ordered Hf₀.₅Ti₀.₅Te₂ (P2/m, No. 10) | r²SCAN | average DOS within approximately ±0.2 eV of the Fermi level 0.323 states/eV per atom
Mg₃Zn₃S₂Se₄ (Cm, No. 8) | PBEsol | calculated direct band gap 1.889 eV
ordered In₀.₄Al₀.₆N (C2/m, No. 12), (001) biaxial strain, ε = +2% | HSE06 | calculated band gap Eg 3.16 eV
TaRu (Imma) | BEEF-vdW (remark: doubtful: it includes the strain energy of another functional's geometry) | formation energy -0.24 eV/atom
Hf₂Zr₂NbS₁₀ (P3m1, No. 156) | PBEsol+DMFT | long-time d-shell moment in the paramagnet (maximum over sites) 0.280 μB | largest instantaneous d-shell moment m_inst 1.694 μB | quasiparticle mass enhancement 1/Z 1.206
Bi₂AsTe (R3̄m, No. 166) | HSE06 | cell volume per atom 29.6 Å^3/atom
tetragonal cesium lead bromide, (001) biaxial strain, ε = +2.4% | r²SCAN | cell volume per atom 42.3 Å^3/atom; vs measured: unstrained CsPbBr3 (Pnma): volume 39.83 Å³/atom (diffraction)
PbAs₂O₆ (P3̄1m, No. 162) | rSCAN | orientationally averaged effective hole mass (harmonic average) 0.608 m_e